InTeI (P21/c): theory against experiment

Density. Calculations give 4.51 g/cm³ with DFT (PBE), 5.599 g/cm³ with r2SCAN+D3(BJ), 5.25 g/cm³ with rev-vdW-DF2, 5.842 g/cm³ with PBE+D3(BJ), 5.29 g/cm³ with optB86b-vdW, 5.24 g/cm³ with r2SCAN+rVV10 and 5.6 g/cm³ with HSE06+D3. Experiment gives 5.07 g/cm³ (monoclinic, experimental density, not X-ray).

Volume. Calculations give 37.04 Å³/atom with optB88-vdW, 36.49 Å³/atom with HSE06+D3, 35.21 Å³/atom with PBE+D3(BJ), 38.99 Å³/atom with r2SCAN+rVV10, 35.32 Å³/atom with PET-OMat-S+D3(BJ) (machine-learned potential), 38.92 Å³/atom with rev-vdW-DF2, 36.51 Å³/atom with r2SCAN+D3(BJ), 38.66 Å³/atom with optB86b-vdW and 45.3 Å³/atom with DFT (PBE). Experiment gives 38.96 Å³/atom (diffraction).